First-principles data

## Nb₂BiS₆ [C2/m]
PET-MAD-S 1.6 (machine-learned potential) results
mean atomic volume: 23.9 Å^3/atom

## TiAg [I41/amd]
PET-OMat-S (machine-learned potential) results
mean atomic volume: 17.3 Å^3/atom
observed: TiAg (P4/mmm): volume 17.17 Å³/atom (diffraction)

## Mg2Y2O5 [P63/mmc]
SCAN results
mean atomic volume: 14.1 Å^3/atom

## Sc₄ZrS [C2/c], pressure: 2 GPa
DFT-HSE06 results
density of electronic states g(E) within roughly 0.4 eV on either side of the Fermi level: 0.654 states/eV per atom

## CdZrN₂ [P3m1]
DFT-HSE06 results
effective mass of electrons: 0.29 m₀

## Al₃N₂As [R32]
r2SCAN+rVV10 results
elastic modulus C11: 187.0 GPa
elastic modulus C12: 73.93 GPa
elastic modulus C13: 7.97 GPa
elastic modulus C33: 19.24 GPa
elastic modulus C44: -0.09 GPa

## Zr₃GaN [Cmcm], -2% uniaxial deformation along [001]
DFT-r2SCAN results
mean atomic volume: 17.0 Å^3/atom

## Fe6GaGe [P-6m2]
PET-OMat-S (machine-learned potential) results
bulk modulus: 123 GPa

## BaHfPb₂O₆ [P4mm]
BLYP results
calculated direct gap Eg,dir: 1.406 eV

## CoPt₄Ni₃Si₄ [Pm], ε_biax = +3% in the (001) plane
DFT-r2SCAN results
density of electronic states g(E) within roughly 0.4 eV on either side of the Fermi level: 0.334 states/eV per atom
elastic strain energy: 19.24 meV/atom
⟨σ∥⟩ (tension positive): 7.826 GPa

## ZnIrF₆ [P3̄1c]
DFT-r2SCAN results
formation energy from the elements: -2.01 eV per atom

## WCo₂Ni [P4/mmm]
PBEsol+SOC results
remark: doubtful: the average over energy may be far from the value at the Fermi level itself, and can even change the other way
density of electronic states g(E) within roughly 0.2 eV on either side of the Fermi level: 0.532 states/eV per atom

## AlS (aluminum monosulfide) [P6₃/mmc]
DSH results
calculated direct gap Eg,dir: 3.565 eV

## VWB₂ [Amm2]
TM results
density of electronic states g(E) within roughly 0.2 eV on either side of the Fermi level: 0.439 states/eV per atom
mean Fermi velocity ⟨vF⟩: 4.727 10⁵ m/s

## FePtNi4 [Cmmm], +4.5% biaxial strain in the (100) plane
DFT-PBEsol results
calculated energy band gap: 0.00 eV

## Rh₅Ni [Cmmm]
SevenNet-0 (machine-learned potential) results
formation energy from the elements: 0.02 eV per atom